Simulation summary

We ran CAM-B3LYP on tetragonal SnMnTl₂Se₄ (space group No. 121) and found that its total magnetic moment per atom is 0.00 μB per atom. When monoclinic Al₃CuCo₂ (space group No. 12) is calculated with DFT-PBEsol, the total magnetic moment per atom is 0.06 μB per atom. When tetragonal AlInTiY (space group No. 99) is calculated with r²SCAN+D3(BJ)-ATM (remark: not the ground state), the total magnetic moment per atom is 0.25 μB per atom. We ran DFT-PBEsol on trigonal Cu₈NiCo₃ (space group No. 164) and found that its total magnetic moment per atom is 0.38 μB per atom. When tetragonal Al₃Fe₂Ca (space group No. 123) is calculated with DFT (r2SCAN), the total magnetic moment per atom is 0.76 μB per atom. We ran rVV10 on ZrMn2S6 (space group P-3m1) and found that its total magnetic moment per atom is 0.66 μB per atom. When orthorhombic Al₄MnTi₃Y₂C₂ (space group No. 69) is calculated with rMS-RPBEl (remark: not the ground state), the total magnetic moment per atom is 0.20 μB per atom. We ran MS1 on rhombohedral yttrium nickelate (space group No. 167) (at the lattice parameters of LaNiO₃) and found that its total magnetic moment per atom is 0.20 μB per atom. When monoclinic CoC₂N₂S₂ (space group No. 12) (under 2 GPa) is calculated with rVV10, the total magnetic moment per atom is 0.14 μB per atom. We ran DFT (r2SCAN) on monoclinic VAgCuBaS₄ (space group No. 5) and found that its total magnetic moment per atom is 0.13 μB per atom. We ran hybrid DFT (HSE06) on MnPd2Cu (space group Fm-3m) and found that its total magnetic moment per atom is 1.21 μB per atom. We ran DFT-PBEsol on tetragonal NiPt₅ (space group No. 123) (remark: doubtful) and found that its total magnetic moment per atom is 0.17 μB per atom. When TiCoS2 (space group P-31m) is calculated with hybrid DFT (HSE06), the total magnetic moment per atom is 0.75 μB per atom. We ran hybrid DFT (HSE06) on tetragonal Cu₃Ti₂Mg (space group No. 123) (at the lattice parameters of MgTi₂Pd₃) and found that its total magnetic moment per atom is 0.47 μB per atom. We ran rVV10 on rhombohedral molybdenum disulphide (space group No. 166) (at the lattice parameters of HfS₂) (remark: doubtful) and found that its total magnetic moment per atom is 0.65 μB per atom. We ran hybrid DFT (HSE06) on D019 Fe3Sn (space group P63/mmc) (+1.8% shear strain between [11-20] and [0001]) and found that its total magnetic moment per atom is 2.17 μB per atom. Measurements on Fe3Sn (P63/mmc) find a net moment of 1.7 μB/atom (at 2 K, by SQUID magnetometry, on a single crystal). We ran HISS on tetragonal AuCuBa₂O₄ (space group No. 123) and found that its total magnetic moment per atom is 0.00 μB per atom. We ran AM05 on cubic AuIr₂ (space group No. 227) and found that its total magnetic moment per atom is 0.10 μB per atom. We ran hybrid DFT (HSE06) on SiRu2O6 (space group P-31m) and found that its total magnetic moment per atom is 0.44 μB per atom. We ran vdW-DF-C09 on orthorhombic copper metasilicate (space group No. 51) (+1% equibiaxial strain in (001), other strain components zero) (remark: not the ground state) and found that its total magnetic moment per atom is 0.00 μB per atom. We ran vdW-DF-cx+U on tetragonal copper(II) sulfate (space group No. 82) and found that its total magnetic moment per atom is 0.17 μB per atom. When tetragonal Mo₃Ru₃N₄ (space group No. 99) (at the lattice parameters of Nb₃Mo₃N₄) is calculated with DFT (r2SCAN), the total magnetic moment per atom is 0.22 μB per atom. We ran hybrid DFT (HSE06) on trigonal Ni₂Pt₃Ru (space group No. 156) (at the lattice parameters of RuCo₃Ni₂) and found that its total magnetic moment per atom is 0.46 μB per atom. We ran DFT-PBEsol on trigonal InAgAu₂Co (space group No. 156) and found that its total magnetic moment per atom is 0.26 μB per atom.